DFT results

Within RPA@r2SCAN, ScZr2ZnN (P4/mmm) is found to have a formation energy of -0.9 eV per atom. Within SevenNet-l3i5 (machine-learned potential), SrMg2Cu (R3m, rhombohedral) is found to have a formation energy of 0.0 eV per atom. Within r2SCAN+SOC, Li2ZnGeS4 (I-42m, tetragonal) is found to have a formation energy of -1.0 eV per atom. WVGe2Si2 (Amm2, orthorhombic) was studied in hybrid DFT (HSE06) (remark: doubtful: it includes the strain energy of another functional's geometry), where its formation energy equals -0.2 eV per atom. Within DFT (LDA), Zr3Hf2NbN6 (P3m1) (remark: doubtful: it includes the strain energy of another functional's geometry) is found to have a formation energy of -2.3 eV per atom. Within DFT-PBEsol, Sm3CoSn (Pm-3m, cubic) (remark: doubtful) is found to have a formation energy of -0.3 eV per atom. HfZr2In9 (Fmmm) was studied in SG4, where its formation energy equals -0.3 eV per atom. LaYO2H2 (P-4m2, tetragonal) (SL with (m, n) = (2, 2)) was studied in RPA@r2SCAN, where its formation energy equals -2.4 eV per atom. Sr3CuAg2As3 (R32, rhombohedral) was studied in hybrid DFT (HSE06), where its formation energy equals -0.9 eV per atom. Within DFT (r2SCAN), ScIn2AlN4 (R-3m) is found to have a formation energy of -0.8 eV per atom. Within optPBE-vdW, TiTa2NbC4 (Pmm2, orthorhombic) is found to have a formation energy of -0.8 eV per atom. Within DFT (r2SCAN), ordered Co2Si0.5Ge0.5 (Imma, orthorhombic) is found to have a formation energy of -0.1 eV per atom. Within PET-OMat-S (machine-learned potential), Zn4Cu2Ga (I4/mmm, tetragonal) is found to have a formation energy of 0.0 eV per atom. ordered ZnSe0.75Te0.25 (I-42m, tetragonal) was studied in DFT (r2SCAN), where its formation energy equals -0.8 eV per atom. GaAl2PAs2 (Immm) was studied in DFT (r2SCAN), where its formation energy equals -0.2 eV per atom. Within AM05, Ti2RhC (P63/mmc, hexagonal) (remark: doubtful: it includes the strain energy of another functional's geometry) is found to have a formation energy of -0.8 eV per atom. Within DFT (r2SCAN), silver indium telluride (P-4m2, tetragonal) is found to have a formation energy of -0.4 eV per atom. As measured, AgInTe2 (I-42d) has a formation enthalpy of -115 kJ/mol (at 298 K, by electromotive force measurements). Within DFT-PBEsol, Sr2PdPtSn6 (Amm2, orthorhombic) is found to have a formation energy of -0.6 eV per atom. TaAu3Zn2 (P4/mmm) was studied in hybrid DFT (HSE06), where its formation energy equals -0.2 eV per atom. WMoRuCu (Pmm2, orthorhombic) was studied in MACE-MPA-0 (machine-learned potential), where its formation energy equals 0.2 eV per atom. Within hybrid DFT (HSE06), Cu5In (C2/m, monoclinic) is found to have a formation energy of 0.0 eV per atom. Sc4MoWN8 (F222) was studied in r2SCAN+SOC, where its formation energy equals -1.3 eV per atom. W2Al2S7O (Imm2) was studied in DFT-PBEsol, where its formation energy equals -0.8 eV per atom. Within hybrid DFT (HSE06), CaBe2PAs (I4mm, tetragonal) is found to have a formation energy of -0.7 eV per atom.